{"formula": "VBiO3(100)", "sg": "Pnma", "case": "slab thickness = 11.2 Å", "xc": "HSE12", "remark": "doubtful: this k-mesh is coarse for a metal", "electron affinity [eV]": 2.7}
{"formula": "Bi2SSe2(001)", "sg": "Pnma", "case": "slab thickness = 11.2 Å", "xc": "r2SCAN", "electron affinity [eV]": 4.2}
{"formula": "Ga2O3(100)", "sg": "Pbcn", "case": "slab thickness = 7.4 Å", "xc": "HISS", "electron affinity [eV]": 2.9, "measured": "Ga2O3 (C2/m): electron affinity 4 eV (single crystal, (100) face, photoemission spectroscopy)"}
{"formula": "MgY2F8(001)", "sg": "C2/m", "case": "slab thickness = 12.9 Å", "xc": "r2SCAN+D3(BJ)+SOC", "electron affinity [eV]": 0.9}
{"formula": "PdAsO4(110)", "sg": "I41md", "case": "slab thickness = 9.2 Å", "xc": "PBEsol", "electron affinity [eV]": 7.0}
{"formula": "Zr2TiSe6", "sg": "P-31m", "case": "two-dimensional (2D) nanosheet, thickness 1 layer", "xc": "r2SCAN+D3(BJ)", "electron affinity [eV]": 5.3}
{"formula": "AgBSe2", "case": "neutral Ag on the Se site (3-fold site) in a sheet, supercell of 32 atoms", "xc": "PBEsol", "remark": "doubtful", "electron affinity [eV]": 4.2}
{"formula": "Cd4HgS4Se(11-20)", "sg": "R3m", "case": "slab thickness = 4.2 Å", "xc": "r2SCAN", "electron affinity [eV]": 3.9}
{"formula": "Cd2Hg3S3Se2", "sg": "Imm2", "case": "(010) surface, 8.5 Å film", "xc": "r2SCAN+D3(BJ)-ATM", "electron affinity [eV]": 4.6}
{"formula": "wolframite-type NiMoO4", "sg": "P2/c", "case": "(001) surface, 9.7 Å film", "xc": "PBEsol", "remark": "not the ground state", "electron affinity [eV]": 6.1}
{"formula": "PbMn2I6", "sg": "C2/m", "case": "two-dimensional (2D) nanosheet, thickness 1 layer", "xc": "LDA", "electron affinity [eV]": 4.0}
{"formula": "BaSnF6(001)", "sg": "Fm-3m", "case": "slab thickness = 4.5 Å", "xc": "r2SCAN", "electron affinity [eV]": 2.4}
{"formula": "LaVO4", "sg": "I41/a", "case": "(001) surface, 5.9 Å film", "xc": "WC", "electron affinity [eV]": 3.2}
{"formula": "InGaSSe", "sg": "P3m1", "case": "two-dimensional (2D) nanosheet, 2 monolayers", "xc": "r2SCAN+D3(BJ)-ATM", "remark": "doubtful", "electron affinity [eV]": 4.5}
{"formula": "BeZn3S2Se2(11-20)", "sg": "R3m", "case": "slab thickness = 9.5 Å", "xc": "r2SCAN+D3(BJ)-ATM", "electron affinity [eV]": 3.2}
{"formula": "Ga2Al2AsSb3(010)", "sg": "Cm", "case": "slab thickness = 6.4 Å", "xc": "HSE06", "electron affinity [eV]": 4.6}
{"formula": "tolovkite (IrSbS)", "sg": "P213", "case": "(001) surface, 9.0 Å film", "xc": "r2SCAN", "electron affinity [eV]": 4.6}
{"formula": "Si", "sg": "Ia-3", "case": "(110) surface, 9.3 Å film, hydrogen-capped", "xc": "PBEsol", "electron affinity [eV]": 4.1}
{"formula": "Ba2SeH2", "sg": "P-3m1", "case": "(10-11) surface, 17.3 Å film", "xc": "HSE06", "electron affinity [eV]": 0.7}
{"formula": "BaTiO3(001)", "sg": "P21/m", "case": "slab thickness = 18.9 Å", "xc": "HISS", "electron affinity [eV]": 0.9, "measured": "BaTiO3 (phase not stated): electron affinity 3.82 eV (conduction band minimum relative to vacuum)"}
{"formula": "Cd2Zn3S2Te3(11-20)", "sg": "R3m", "case": "slab thickness = 6.3 Å", "xc": "vdW-DF-cx", "electron affinity [eV]": 3.6}
{"formula": "Mg2TaN3(010)", "sg": "C2/m", "case": "slab thickness = 13.9 Å", "xc": "WC", "electron affinity [eV]": 4.3}
{"formula": "CdMn2Br6", "sg": "P-31m", "case": "two-dimensional (2D) nanosheet, 2 monolayers", "xc": "rVV10", "electron affinity [eV]": 4.6}
{"formula": "V2Cr2GaSe8(110)", "sg": "Imm2", "case": "slab thickness = 10.1 Å", "xc": "r2SCAN", "electron affinity [eV]": 5.1}